NaLaHfTiO<sub>6</sub> (space group F-43m) was studied in HSE06 hybrid DFT, where its theoretical VBM–CBM gap equals 3.95 eV. ScCu<sub>2</sub> (space group P6/mmm) (at 3 GPa) was studied in vdW-DF-cx, where its theoretical VBM–CBM gap equals 0.00 eV. ZrWC2 (space group P-6m2) was studied in rev-vdW-DF2, where its near-Fermi-level density of states (DOS, window half-width ≈ 0.2 eV) equals 0.652 states/eV per atom and its Fermi velocity averaged over the Fermi surface equals 3.075 10⁵ m/s. Within HSE06@PBE, BaSnHf<sub>2</sub>O<sub>6</sub> (space group P4/mmm) is found to have a theoretical E<sub>g</sub> (direct) of 4.298 eV. Within GFN1-xTB (tight binding), 3R-MoSSe (space group R3m) (remark: doubtful: it relaxed to a cell whose proportions differ from the given one's by over 8%; without LO-TO splitting) is found to have a highest optical phonon frequency at Γ of 364 cm^-1. In the lab, MoSSe (Janus 2H-type monolayer, P3m1) shows a highest zone-centre phonon of 441 cm⁻¹ (monolayer, 298 K, Raman). Sc<sub>2</sub>MgHfO<sub>6</sub> (space group R-3) (at 3 GPa) was studied in optB86b-vdW, where its theoretical E<sub>g</sub> (direct) equals 4.617 eV. Within PET-OMat-S (machine-learned potential), Hf<sub>3</sub>Nb<sub>2</sub>Mo<sub>3</sub>N<sub>8</sub> (space group Pm) is found to have a lowest zone-center optical phonon frequency (negative if imaginary) of 87.33 cm^-1. Ta<sub>3</sub>CP<sub>2</sub> (space group R32) was studied in GGA-PBE, where its formation energy from the elements equals -0.54 eV atom⁻¹. Ga<sub>3</sub>AlN<sub>4</sub> (space group Pm) (-1.2% uniaxial strain along [010]) was studied in HSE06@PBE, where its theoretical VBM–CBM gap equals 3.72 eV. In the lab, Ga3AlN4 (alloy, P63mc) shows a band gap of 3.95 eV (film, 106 nm, 300 K, spectroscopic ellipsometry). Li<sub>7</sub>BiO<sub>6</sub> (space group R3) was studied in r2SCAN+SOC, where its CBM effective mass equals 0.78 m_e. ScTiO<sub>3</sub> (space group R-3c) was studied in GGA-PBEsol, where its net spin moment equals 0.19 μ_B/atom. Pb<sub>4</sub>SnTe<sub>5</sub> (space group I4/mmm) was studied in GFN1-xTB (tight binding), where its elastic modulus C<sub>44</sub> equals 15.05 GPa, its Poisson's ratio (Hill) equals 0.279, its v<sub>L</sub> (polycrystal) equals 4.266 km s⁻¹, its v<sub>t</sub> (polycrystal) equals 2.360 km s⁻¹ and its Debye temperature Θ<sub>D</sub> from the average sound velocity equals 254.3 K. Within EAM (force field), TaCuAl<sub>10</sub> (space group R-3) (+2% uniaxial strain along [0001], other dimensions held) (remark: doubtful: it relaxed to a cell whose proportions differ from the given one's by over 8%) is found to have a strain-induced change in total energy of 2.249 meV/atom and a stress along the uniaxial loading direction (positive for tension) of 2.129 GPa. Within PW91, a sheet of W3MoSe8 (on the lattice of W3MoS8) is found to have an E<sub>vac</sub> − E<sub>CBM</sub> of 3.66 eV. PbSnBr<sub>6</sub> (space group R3) was studied in PET-OMat-S+D3(BJ) (machine-learned potential) (remark: without LO-TO splitting), where its highest optical phonon frequency at Γ equals 196 cm^-1. SnSi<sub>2</sub>O<sub>6</sub> (space group C222) was studied in PW91, where its CBM effective mass equals 0.71 m_e. Within GW (G0W0@PBE), AlGa<sub>2</sub>PAs<sub>2</sub> (space group Imm2) is found to have a theoretical E<sub>g</sub> (direct) of 1.941 eV. Within DFT-LDA, ZnSiN<sub>2</sub> (space group P-6m2) is found to have an elastic modulus C<sub>44</sub> of 9.52 GPa. Within SevenNet-0 (machine-learned potential), Hf<sub>2</sub>N<sub>2</sub>O (space group C2/c) (-2% biaxial strain in the (001) plane) is found to have a strain-induced change in total energy of 11.19 meV/atom and a mean biaxial stress (tension positive) of -7.068 GPa. Within DFT-LDA, AlSb (+3% biaxial strain in the (001) plane) is found to have a lowest zone-center optical phonon frequency (negative if imaginary) of 302.0 cm^-1. MnFePtNi (space group Pmmm) (+3% biaxial strain in the (010) plane) was studied in GGA-PBEsol (remark: not the ground state), where its atomic volume equals 12.4 Å³/atom. A 2D form of ZrS<sub>2</sub> was studied in GGA-PBEsol, where its theoretical E<sub>g</sub> (direct) equals 1.117 eV. 4H-SnSe<sub>2</sub> (-3% biaxial strain in the (0001) plane) was studied in PBE+D3(BJ), where its ε<sub>zz</sub> (z normal to the (0001) plane) equals 2.669 %. Within DFT-LDA, MnB<sub>4</sub> (space group Pnnm) (no spin) is found to have a near-Fermi-level density of states (DOS, window half-width ≈ 0.4 eV) of 0.343 states/eV per atom.